DFT results

rhombohedral ScGa$_{2}$Al$_{2}$N$_{5}$ (R3m) ((0001)-plane biaxial strain: -0.5%) was studied in DFT (r2SCAN), where its calculated smallest direct gap equals 3.084 eV.
Within DFT (r2SCAN), monoclinic SnPbZn$_{2}$SeTe$_{3}$ (Pm) is found to have a calculated smallest direct gap of 0.824 eV.
trigonal CaMg$_{2}$Bi$_{2}$ (P$\bar{3}$m1) ((0001)-plane biaxial strain: -1.5%) was studied in SCAN0, where its calculated smallest direct gap equals 1.929 eV.
Within HSEsol, trigonal TiSn$_{2}$SSe$_{5}$ (P3m1) is found to have a calculated smallest direct gap of 0.881 eV.
Within DFT (PBEsol), MgZn4S3Te2 (R3m) is found to have a calculated smallest direct gap of 0.225 eV.
Within hybrid DFT (HSE06), rhombohedral InAl$_{3}$As$_{2}$Sb$_{2}$ (R3m) is found to have a calculated smallest direct gap of 1.090 eV.
Within evGW@r2SCAN, zinc-blende cadmium sulfide is found to have a calculated smallest direct gap of 2.486 eV. Measurements on CdS (F-43m) find a band gap of 2.4 eV (sphalerite).
Within HSE06+D3(BJ), Cu2Bi2O2SSe (P4mm) (-2.4% uniaxial strain along [001]) is found to have a calculated smallest direct gap of 1.607 eV, an energy relative to the unstrained cell of 2.371 meV/atom and a uniaxial stress, positive in tension of -1.969 GPa. Measurements on unstrained BiCuOS0.5Se0.5 (alloy, P4/nmm) find a band gap of 0.89 eV (infrared diffuse reflectance).
Within HSE06+D3, trigonal Se (P3121) (+0.75% uniaxial strain along [1-100]) is found to have a calculated smallest direct gap of 2.425 eV. Experiment gives unstrained Se (P3221) a smallest direct gap of 1.95 eV (at an unstated temperature).
monoclinic K$_{4}$H$_{2}$ClBr (P2/m) (6 GPa) was studied in Hartree-Fock, where its calculated smallest direct gap equals 12.38 eV.
Within GW (G₀W₀@HSE06), trigonal La$_{2}$SSeH$_{2}$ (P$\bar{3}$m1) is found to have a calculated smallest direct gap of 3.543 eV.
tetragonal Ag$_{2}$CdI$_{4}$ (silver cadmium iodide) (I$\bar{4}$2m) ((100)-plane biaxial strain: +1.2%) was studied in hybrid DFT (HSE06), where its calculated smallest direct gap equals 2.933 eV, its energy relative to the unstrained cell equals 0.467 meV/atom and its mean in-plane stress, positive in tension equals 0.155 GPa.
Within DFT-LDA, zinc-blende cadmium telluride (+4.5% shear, axes [001] and [110]) is found to have a calculated smallest direct gap of 0.489 eV. As measured, unstrained CdTe (F-43m) has a band gap of 1.56 eV (bulk).
Within DFT (PBEsol), monoclinic Cs$_{2}$Cd$_{2}$SPo$_{2}$ (C2/m) (uniaxial strain ε = +3% along [001]) is found to have a calculated smallest direct gap of 1.002 eV.
monoclinic PbWO$_{5}$ (Cm) (in the SnWO$_{5}$ lattice) was studied in hybrid DFT (HSE06), where its calculated smallest direct gap equals 3.201 eV.
rhombohedral As$_{2}$SSe$_{2}$ (R$\bar{3}$m) ((0001)-plane biaxial strain: +1.5%) was studied in HSE06+D3(BJ), where its calculated smallest direct gap equals 0.571 eV, its energy relative to the unstrained cell equals 4.279 meV/atom and its mean in-plane stress, positive in tension equals 2.223 GPa.
trigonal Zn$_{6}$SSe$_{4}$Te (P3m1) was studied in r2SCAN0, where its calculated smallest direct gap equals 2.365 eV.
Within HSE06+D3(BJ), monoclinic ScSb$_{2}$Se$_{2}$S$_{2}$Br (C2/m) (ε = +2% along [010], all other strain components zero) is found to have a calculated smallest direct gap of 1.834 eV, an energy relative to the unstrained cell of 3.317 meV/atom and a uniaxial stress, positive in tension of 2.224 GPa.
tetragonal AuHg$_{2}$BSe$_{4}$ (I$\bar{4}$) was studied in SOGGA11-X, where its calculated smallest direct gap equals 1.724 eV.
Within hybrid DFT (HSE06), rhombohedral Au$_{3}$NbSe$_{3}$Te (R3m) is found to have a calculated smallest direct gap of 2.074 eV.
Within DFT (PBEsol), monoclinic YCuSnSe$_{2}$S (Cc) ((100)-plane biaxial strain: -1.2%) is found to have a calculated smallest direct gap of 1.315 eV.
orthorhombic FrCuS (Cmcm) was studied in hybrid DFT (HSE06), where its calculated smallest direct gap equals 2.603 eV.
TlAsF6 (R-3) (-3% biaxial strain in the (11-20) plane) was studied in GW (G₀W₀@PBEsol), where its calculated smallest direct gap equals 8.582 eV.
Within PBE0, tetragonal GeSiO$_{4}$ (I4$_{1}$md) (ε = +2% along [110], all other strain components zero) is found to have a calculated smallest direct gap of 5.780 eV.